First-principles data

With anisotropic Eliashberg theory in PBEsol, we obtain for Ti$_{5}$ON$_{4}$ in R$\bar{3}$m, rhombohedral an anisotropic Eliashberg T$_{c}$ of 20.9 K. Calculations on Li$_{2}$AuTaTe$_{4}$ in Pma2, orthorhombic with DFT-r2SCAN yield a bulk modulus K of 12 GPa. Calculations on Mg$_{2}$In$_{3}$AlO$_{8}$ in C2/m, monoclinic with DFT-r2SCAN (remark: without LO-TO splitting) yield a highest-frequency Γ mode without LO–TO splitting of 698 cm-1. With DFT-r2SCAN, we obtain for Zr$_{2}$NH$_{2}$ in P$\bar{3}$m1, trigonal a room-temperature resistivity of 17.7 micro-ohm cm. Calculations on BaSn$_{2}$TeSe$_{2}$ in P$\bar{3}$m1, trigonal with r²SCAN+rVV10 yield a magnetization M of 0.00 μB/atom. With DFT-r2SCAN, we obtain for the (102) surface plane of CaPt$_{2}$Al$_{2}$ in I4/mmm, tetragonal a γ$_{surf}$ of 1.29 J m-2. With r²SCAN with the coupling to phonons, we obtain for dirhodium phosphide in Fm$\bar{3}$m, cubic an electronic heat capacity coefficient γ$_{el}$ (r2SCAN functional) of 2.53 mJ/(mol K²). Calculations on the (111) surface of LiCuSb in F-43m (another cut) with DFT-r2SCAN yield a γ$_{surf}$ of 0.82 J m-2. With DFT-HSE06, we obtain for Bi8SiF6 in I4mm a calculated band gap E$_{g}$ of 0.29 eV. Calculations on the (01$\bar{1}$2) surface plane of CuMoO$_{2}$ in R$\bar{3}$m, rhombohedral with r²SCAN+U yield an ionisation energy of 4.50 eV. Calculations on the (010) surface plane of π-ytterbium borate with DFT-r2SCAN yield a γ$_{surf}$ of 0.90 J m-2. With DFT-r2SCAN, we obtain for cubic pyrochlore cadmium pyroniobate a bulk modulus K of 165 GPa. Calculations on the (170) surface plane of Ta$_{3}$W$_{4}$B$_{2}$ in Cmmm, orthorhombic with DFT-r2SCAN yield a γ$_{surf}$ of 3.53 J m-2. Calculations on orthorhombic inverse perovskite Ca$_{3}$SiO in Pnma, orthorhombic with DFT-HSE06 yield a calculated lowest direct bandgap of 0.61 eV. In experiments on Ca3SiO (Pnma), the band gap is 0.87 eV (powder, diffuse reflectance). With PBE0, we obtain for HfO2 in Pnma a calculated lowest direct bandgap of 7.04 eV and a mass density of 8.21 g/cc. In the lab, HfO2 (phase not stated) shows a smallest direct gap of 5.9 eV and a density of 10.2 g/cm³. With r²SCAN+rVV10, we obtain for Y$_{2}$Mg$_{2}$Ru in I4/mmm, tetragonal a bulk modulus K of 56 GPa. Calculations on KBaHgAs in F$\bar{4}$3m, cubic with r²SCAN+rVV10 yield a ΔE$_{f}$ of -0.78 eV per atom. Calculations on NiAs2O6 in P-31m (temperature: 300) with r²SCAN+U yield a four-phonon scattering fraction for heat-carrying modes at 300 K from the Boltzmann transport equation with r2SCAN+U of 3.8 % and a phonon mean free path at 50% cumulative lattice thermal conductivity at 300 K (BTE, r2SCAN+U) of 60.1 nm. With Boltzmann equation in r²SCAN, we obtain for Na$_{2}$AuP in Cmcm, orthorhombic (temperature: 300) a Tr(κ$_{L}$)/3 at 300 K from DFT (r2SCAN) and the Boltzmann transport equation of 1.37 W/(m·K), a lattice contribution to the thermal conductivity along the least conducting axis at 300 K, calculated by solving the BTE with the r²SCAN functional of 1.23 W/(m·K), a r2SCAN Boltzmann-transport lattice thermal conductivity anisotropy (highest/lowest direction) at 300 K of 1.19, a mean relative phonon linewidth at 300 K (BTE, r2SCAN) of 5.47 % and a wave-like tunneling fraction of the lattice thermal conductivity at 300 K from the Boltzmann transport equation with r2SCAN of 13.06 %. With DFT-r2SCAN, we obtain for CaNi$_{5}$O$_{10}$ in C2/m, monoclinic an average volume per atom of 11.7 A^3/atom. Calculations on Ca2Hg11Pb5 in P3m1 with DFT-r2SCAN yield a magnetization M of 0.00 μB/atom. With r²SCAN+U, we obtain for the (321) surface plane of Mn$_{4}$B$_{6}$O$_{13}$ in I$\bar{4}$3m, cubic (remark: may be polar) a γ$_{surf}$ of 1.29 J m-2. Calculations on Mg$_{2}$BeTeSe$_{2}$ in Imm2, orthorhombic with r²SCAN+rVV10 yield a bulk modulus K of 54 GPa. Calculations on cinnabar HgTe in P3121 (temperature: 300) with Boltzmann equation in r²SCAN+rVV10 yield a mean relative phonon linewidth at 300 K (BTE, r2SCAN) of 9.15 %. Calculations on the (11-2) ordered ReSe0.5S1.5 surface in P-1 with r²SCAN+rVV10 yield a γ$_{surf}$ of 0.78 J m-2. Calculations on Er$_{11}$Ga$_{2}$Si$_{10}$ in Immm, orthorhombic with r²SCAN+rVV10 yield a bulk modulus K of 100 GPa. With DFT-r2SCAN, we obtain for BaSbO3 in Fm-3m a ΔE$_{f}$ of -2.20 eV per atom. With r²SCAN+rVV10, we obtain for ordered Mg$_{0.2}$Zn$_{0.8}$S in I$\bar{4}$, tetragonal a calculated band gap E$_{g}$ of 2.96 eV. With r²SCAN+rVV10, we obtain for DyHS in P4/nmm, tetragonal a mass density of 7.17 g/cc and a formation energy ΔE$_{cp}$ relative to the most competing phases of 82 meV/atom. With r²SCAN+rVV10, we obtain for zinc-blende beryllium selenide in F$\bar{4}$3m, cubic a ΔE$_{f}$ of -0.94 eV per atom. Calculations on BaHfSe3 in P21/c with DFT-r2SCAN yield a G-modulus of 15 GPa and a tensile modulus of 38 GPa. With r²SCAN+rVV10, we obtain for the (21$\bar{3}$0) surface plane of TaAu$_{2}$ in P6/mmm, hexagonal a γ$_{surf}$ of 2.20 J m-2.